Computed values

trigonal Cu$_3$O [P$\bar{3}$1m, trigonal], under 6 GPa pressure by HISS (remark: doubtful) -> calculated band gap 0.71 eV
trigonal Cd$_2$BeS$_3$ [P3m1, trigonal] by AM05 -> calculated band gap 1.47 eV
monoclinic NbScO$_4$ [P2/c, monoclinic], using the AlNbO$_4$ cell parameters by DFT-r2SCAN -> calculated band gap 3.83 eV; vs experimental value: unstrained NbScO4 (monoclinic wolframite-type, P2/c): band gap 4.8 eV (powder, UV-vis diffuse reflectance)
hexagonal BaBr$_2$ by GW (G₀W₀@r2SCAN) -> calculated band gap 6.08 eV
orthorhombic Nb$_2$ZrCN$_2$ [Imm2, orthorhombic] by DFT-HSE06 -> calculated band gap 0.00 eV
K4NiSb2S8 [P-1] by GW (G₀W₀@r2SCAN) -> calculated band gap 2.57 eV
rhombohedral SnCd$_3$SeTe$_3$ [R3m, rhombohedral], using the Cd$_3$ZnSeTe$_3$ cell parameters by DFT-PBEsol -> calculated band gap 0.19 eV
orthorhombic InCuSTe [I2$_1$2$_1$2$_1$, orthorhombic] by DFT-HSE06 -> calculated band gap 0.79 eV
orthorhombic In$_2$CaTe$_4$ [Cccm, orthorhombic] by LAK -> calculated band gap 1.34 eV
tetragonal CdBe$_4$Te$_5$ [I$\bar{4}$m2, tetragonal], [001] axis strained by +1.6%, remaining dimensions unchanged by HISS (remark: doubtful: the k-points may have missed a band edge, or a crossing of bands) -> calculated band gap 2.79 eV
tetragonal B$_2$PAs [P$\bar{4}$m2, tetragonal], -3.6% uniaxial deformation along [100] by GLLB-SC -> calculated band gap 0.99 eV
monoclinic Ag$_4$SrBaS$_4$ [C2/m, monoclinic] by HSE12 -> calculated band gap 2.18 eV
tetragonal KHI$_2$ [I4/mcm, tetragonal], +3% isotropic strain within the (001) plane by DD-r2SCANH -> calculated band gap 5.98 eV
cubic BaFeO3 [Pm-3m], at 1.5 GPa by WC -> calculated band gap 0.00 eV
orthorhombic Ni$_5$Si [Cmmm, orthorhombic] by DFT-HSE06 -> calculated band gap 0.00 eV
rhombohedral Cd$_4$MgS$_2$Se$_3$ [R3m, rhombohedral], -3% uniaxial deformation along [0001] by DFT-r2SCAN -> calculated band gap 1.43 eV
rhombohedral SnCdPb$_2$Se$_4$ [R3m, rhombohedral], +1.6% uniaxial deformation along [0001] by AM05 -> calculated band gap 0.33 eV
cubic ordered Cd$_{0.75}$Zn$_{0.25}$O [P$\bar{4}$3m, cubic], +1% isotropic strain within the (110) plane by DFT-PBEsol -> calculated band gap 0.00 eV; vs experimental value: unstrained Cd0.75Zn0.25O (alloy, Fm-3m): optical gap 2.8 eV
trigonal ZnSrS$_2$O$_8$ [P$\bar{3}$m1, trigonal] by DFT-PBEsol -> calculated band gap 4.84 eV
HfSiO4 [I41/amd], +3% biaxial strain in the (001) plane, other dimensions held by DFT-HSE06 -> calculated band gap 6.80 eV; vs experimental value: unstrained HfSiO4 (amorphous): band gap 6.0 eV
tetragonal MgK$_2$GeSe$_4$ [I$\bar{4}$2m, tetragonal], +3.6% biaxial strain in (110), no Poisson relaxation by DFT-HSE06 -> calculated band gap 2.92 eV
Cs4SnPbSb4 [I222] by LAK -> calculated band gap 0.61 eV
triclinic AuPSeS [P1, triclinic] by DFT (LDA) -> calculated band gap 0.00 eV
tetragonal GaInCuKTe$_4$ [I$\bar{4}$, tetragonal] by r2SCAN+rVV10+SOC (remark: doubtful: it relaxed to a cell whose proportions differ from the given one's by over 8%) -> calculated band gap 0.00 eV
trigonal ordered PtS$_{1.5}$Te$_{0.5}$ [P3m1, trigonal], -1.5% isotropic strain within the (0001) plane by BEEF-vdW (remark: doubtful: it relaxed to a cell whose proportions differ from the given one's by over 8%) -> calculated band gap 0.39 eV
monoclinic AuAsTe$_4$ [C2/m, monoclinic], under 4.5 GPa pressure by DFT-PBEsol -> calculated band gap 0.00 eV
tetragonal Tl$_2$VF$_4$ [I4/mmm, tetragonal] by PBEsol+SOC -> calculated band gap 0.00 eV
orthorhombic NbNa$_3$S$_2$Se$_2$ [Fmm2, orthorhombic] by OFR2 -> calculated band gap 1.58 eV
cubic Y$_3$MgO [Pm$\bar{3}$m, cubic] by vdW-DF3-opt2 -> calculated band gap 0.00 eV
tetragonal CdMgSi$_2$As$_4$ [I$\bar{4}$, tetragonal] by DFT-HSE06 -> calculated band gap 1.89 eV
cubic Ni$_3$Ta [Pm$\bar{3}$m, cubic] by HSE12 -> calculated band gap 0.00 eV
tetragonal ordered Ge$_{0.25}$Si$_{0.75}$ [I$\bar{4}$2d, tetragonal] by DFT-HSE06 -> calculated band gap 1.09 eV